{"compound": "Pd7Sb", "space_group": "Fm-3m", "method": "HSE06", "Poisson's ratio (Voigt–Reuss–Hill average)": 0.419, "longitudinal sound velocity v_l (polycrystalline) [km/s]": 4.252, "isotropic aggregate V_S [km/s]": 1.586, "Debye temperature derived from elastic moduli [K]": 215.2}
{"compound": "NaAsCO", "space_group": "R-3", "method": "HLE17", "calculated E_gap [eV]": 2.0}
{"compound": "Si4C3Ge", "space_group": "Pmm2", "system": "6 GPa", "method": "HSE06", "remark": "doubtful: the cell isn't fully relaxed", "DOS within ~0.2 eV of E_F [states/eV per atom]": 0.088}
{"compound": "rock-salt yttrium monoantimonide", "method": "PET-OMAD-S (machine-learned potential)", "cell volume per atom [Å3/atom]": 29, "measured": "volume = 29.28 Å³/atom (diffraction)"}
{"compound": "HgSr3F8", "space_group": "Pm-3m", "method": "B3LYP", "remark": "doubtful: it includes the strain energy of another functional's geometry", "ΔH_mix relative to SrF2 (Fm-3m) and HgF2 (Fm-3m) [meV atom⁻¹]": 5.318}
{"compound": "beta-beryllium monoxide", "system": "-1% strain applied along the [110] axis", "method": "PBEsol", "cell volume per atom [Å3/atom]": 7, "measured": "unstrained BeO (P42/mnm): volume = 6.97 Å³/atom (diffraction)"}
{"compound": "NiCo3Fe2", "space_group": "P4mm", "method": "EAM (force field)", "K_0 [GPa]": 151}
{"compound": "KNaCd2Bi2", "space_group": "P4mm", "method": "PBEsol", "C44 [GPa]": 6.57, "Poisson's ratio (Voigt–Reuss–Hill average)": 0.315, "longitudinal sound velocity v_l (polycrystalline) [km/s]": 2.316, "isotropic aggregate V_S [km/s]": 1.205, "Debye temperature derived from elastic moduli [K]": 127.9}
{"compound": "PdYP", "space_group": "F-43m", "method": "r2SCAN", "lowest zone-center optical phonon frequency (negative if imaginary) [cm^-1]": 167.1}
{"compound": "AgCdAu6", "space_group": "Cmmm", "method": "PBEsol", "DOS within ~0.2 eV of E_F [states/eV per atom]": 0.277}
{"compound": "TaV2SiC4", "space_group": "P3m1", "system": "at 4.5 GPa", "method": "HSE06", "remark": "without LO-TO splitting", "ω_max(Γ) [cm^-1]": 766}
{"compound": "Al2GaInN4", "space_group": "R-3m", "system": "(0001)-plane biaxial strain: +2%, cell clamped out of plane", "method": "PET-OMat-S (machine-learned potential)", "strain energy per atom [meV atom⁻¹]": 13.20, "mean in-plane stress σ_∥ (positive = tensile) [GPa]": 10.19}